DFT results

r2SCAN run on InCrS3 (R3c, No. 161) finished: volume = 19.5 Å³ per atom
r2SCAN run on K3RhGe (P21/m) finished: volume = 46.0 Å³ per atom
r2SCAN run on TiGeO4 (P2_1/c, No. 14) finished: volume = 9.9 Å³ per atom
r2SCAN run on LuNi (Pnma, No. 62) finished: volume = 18.4 Å³ per atom
r2SCAN run on Sc2Mo3Ge4 (Pnma, No. 62) finished: volume = 16.5 Å³ per atom
r2SCAN+rVV10 run on NaMgAs (P4/nmm, No. 129) finished: volume = 22.6 Å³ per atom [experimental value: volume = 23.26 Å³/atom (diffraction)]
PBEsol run on LiNbWO6 (P3, No. 143) finished: volume = 10.8 Å³ per atom [experimental value: LiNbWO6 (P-421m): volume = 11.29 Å³/atom (diffraction)]
r2SCAN+rVV10 run on CrSe (P42/mmc) finished: volume = 23.5 Å³ per atom [experimental value: CrSe (P63/mmc): volume = 17.69 Å³/atom (diffraction)]
PBEsol run on PdSiSe (Pca2_1, No. 29) finished: volume = 17.4 Å³ per atom
r2SCAN+rVV10 run on ScBH (R-3m, No. 166) finished: volume = 9.4 Å³ per atom
PBEsol run on CaZn (Cmcm) finished: volume = 25.2 Å³ per atom
r2SCAN run on PdPtBe (P4/mmm, No. 123) finished: volume = 12.6 Å³ per atom
PBE run on Li2CaC6P (P3m1, No. 156) finished: volume = 12.4 Å³ per atom
PBEsol run on Sc3Ni15Rh5P6 (R3m, No. 160) finished: volume = 12.2 Å³ per atom
r2SCAN+rVV10 run on α-CdSO4 (Pmn21) finished: volume = 12.0 Å³ per atom [experimental value: volume = 12.12 Å³/atom (diffraction)]
PBEsol run on RbSm2CuSe4 (Cmcm, No. 63) finished: volume = 26.4 Å³ per atom [experimental value: volume = 27.01 Å³/atom (diffraction)]